First-principles data

When Pd5Ag2Te (I4mm) (-1.2% uniaxial strain along [001]) is calculated with SevenNet-0 (machine-learned potential), the volume is 17.0 Å³ per atom. We ran DFT-PBEsol on Pt$_3$PdGe$_4$ (Pm) and found that its volume is 16.1 Å³ per atom. When La2Ru2PbSi (P4mm) is calculated with DFT-PBEsol, the volume is 22.9 Å³ per atom. When LuSe$_2$ (Pma2) is calculated with PET-OMAD-S (machine-learned potential), the volume is 21.6 Å³ per atom. In the lab, unstrained ZnV2O4 (Fd-3m) shows a volume of 10.62 Å³/atom (diffraction). When ZnV$_2$O$_4$ (I4$_1$/amd) (biaxially strained by +2% in the (001) plane) is calculated with DFT-PBEsol, the volume is 10.4 Å³ per atom. Measurements on unstrained C4HN5 (P21/c) find a volume of 12.52 Å³/atom (110 K, diffraction). When C$_4$HN$_5$ (P2$_1$/c) (biaxially strained by +0.8% in the (010) plane) is calculated with r2SCAN+rVV10, the volume is 12.1 Å³ per atom. When CuGaSeTe (R3m) is calculated with DFT (LDA), the volume is 23.9 Å³ per atom. We ran HISS on Al5PtNi2 (I4/mmm) and found that its volume is 13.1 Å³ per atom. When Fe$_6$Cu$_3$PdNi$_2$ (P4/mmm) is calculated with PET-OMat-S (machine-learned potential), the volume is 12.0 Å³ per atom. We ran LAK on Sr$_2$BiSbO$_6$ (C2/m) and found that its volume is 15.1 Å³ per atom. We ran PET-OMat-S (machine-learned potential) on TiTaCr2N4 (Pmm2) (at 4.5 GPa) and found that its volume is 9.2 Å³ per atom. We ran DFT (LDA) on monoclinic Ba$_2$BiTaO$_6$ (+1.5% uniaxial strain parallel to [001]) and found that its volume is 15.2 Å³ per atom. We ran DFT-HSE06 on Li$_2$Ta$_2$SeTe$_3$ (P3m1) (pressure: 4 GPa) and found that its volume is 19.9 Å³ per atom. We ran PET-OMat-S (machine-learned potential) on W$_3$Ti$_2$Si$_2$C$_7$ (R3m) (+1% uniaxial strain parallel to [0001]) and found that its volume is 12.4 Å³ per atom. When unstrained MgSiO3 (R-3) is measured, the volume is 8.75 Å³/atom (diffraction). When akimotoite (MgSiO$_3$) (R$\bar{3}$) (-3% uniaxial strain parallel to [1$\bar{1}$00]) is calculated with DFT-r2SCAN, the volume is 8.6 Å³ per atom. Experiment gives TiS2 (C2/m) a volume of 39.12 Å³/atom (diffraction). When TiS$_2$ (P6$_3$/mmc) is calculated with rev-vdW-DF2, the volume is 19.0 Å³ per atom.